Simulation summary

At the DFT (PBEsol) level, In₂ScAl₂N₅ (R3m, rhombohedral) shows an atomic volume of 13.2 Å3/atom.
According to DFT-LDA, N₃Cl (Cmc2₁, orthorhombic) has an atomic volume of 14.5 Å3/atom.
According to AM05, MgY₃C (Pm3̄m, cubic) (+3% uniaxial deformation along [110]) has an atomic volume of 24.4 Å3/atom.
Measurements on AuSn2 (Pbca) find a volume of 23.88 Å³/atom (diffraction). At the HSE06 hybrid DFT level, AuSn₂ (Fm3̄m, cubic) shows an atomic volume of 25.4 Å3/atom.